Simulation summary

At the r2SCAN+rVV10 level, Nb₂Tl₄S₁₁ (P1̄) shows a cohesive energy of 4.00 eV per atom. At the PBE level, cobalt gallate (CoGa₂O₄) (Imma) shows a lattice constant a of 5.792 Å, a lattice constant b of 6.012 Å and a lattice constant c of 8.497 Å. At the r2SCAN+D3 level, Dy₂Ba₃P₄S₁₆ (Pbcn) shows a formation energy of -1.40 eV per atom. At the HSE06, corrected for spin-orbit coupling level, CaI2 (P-3m1) shows a calculated band gap of 4.67 eV. In the lab, it shows a band gap of 6.0 eV. According to r2SCAN+D4, SrMgSnSe4 (Fdd2) has a calculated least direct gap of 2.44 eV. At the HSE06+D3 level, tellurobismuthite (dibismuth tritelluride) (remark: without LO-TO splitting) shows a highest zone-center phonon of 154 cm⁻¹. Measurements on it find a highest zone-centre phonon of 137.6 cm⁻¹ (4 K, Raman scattering). According to HSE06, cubic BaF2 (Fm-3m) has a static dielectric constant of 8.3. Measurements on it find a static permittivity of 7.33 (cubic, at 2 MHz). According to r2SCAN, rhombohedral tetracesium lead hexabromide has a highest phonon at Γ with LO-TO splitting of 126 cm⁻¹. According to r2SCAN0, lawrencite (FeCl2) (R-3m) has a calculated band gap of 4.93 eV. According to optB86b-vdW, monoclinic lanthanum orthovanadate has a formation energy of -3.19 eV per atom. At the revPBE level, dilanthanum trisulfide (La₂S₃) (Pnma) shows a formation energy of -2.14 eV per atom. In the lab, it shows a formation enthalpy of -1287 kJ/mol (orthorhombic). At the B3LYP level, Ti₅Sr₂Ba₃O₁₅ (C2/m) shows a formation energy of -3.38 eV per atom. At the vdW-DF3-opt2 level, cyanospinel potassium mercuricyanide shows a volume of 23.5 Å³ per atom. In the lab, it shows a volume of 23.61 Å³/atom (diffraction). At the vdW-DF3-opt2 level, α-Zn3P2 (P42/nmc) shows a formation energy of -0.18 eV per atom. Experimentally, it has a formation enthalpy of -159 kJ/mol (tetragonal, 298 K). At the PBE level, SmK₃As₂S₈ (C2/c) (remark: 4f levels left out) shows a calculated band gap of 1.69 eV. In experiments on it, the band gap is 2.2 eV (UV/vis/NIR spectroscopy). At the BLYP level, Zn₂Te₃O₈ (C2/c) (remark: it relaxed far from the starting structure) shows an electronic permittivity of 3.76. According to AM05, T′-neodymium copper oxide (I4/mmm) has a lattice constant a of 3.924 Å and a lattice constant c of 12.206 Å. Measurements on Nd2CuO4 (I4/mmm) find a = 3.944 Å (tetragonal). At the r2SCAN+D4 level, Ti2Ga (P63/mmc) shows a volume of 16.0 Å³ per atom. Measurements on it find a volume of 16.15 Å³/atom (diffraction). At the PBE0 level, phenacite (beryllium orthosilicate) shows a calculated band gap of 8.67 eV. Experiment gives it a band gap of 8.5 eV (single crystal, 300 K, estimate from VUV reflection and luminescence excitation spectra). According to HSE06, tetragonal ADA (monoammonium arsenate) has a calculated band gap of 6.31 eV. At the BLYP level, Cu2SnS3 (Cc) shows a calculated band gap of 0.00 eV. According to MS2, tetragonal Cr₅Si₃ has a spin moment of Cr of 1.95 μB and a spin moment of Si of 0.02 μB. At the vdW-DF2 level, full-Heusler SnHfNi₂ shows a lattice constant a of 6.434 Å. In the lab, it shows a = 6.24 Å (diffraction). At the vdW-DF3-opt2 level, Al₅Co₂ (P6₃/mmc) shows a lattice constant a of 7.642 Å and a lattice constant c of 7.547 Å. As measured, it has a = 7.656, c = 7.593 Å (D8_11).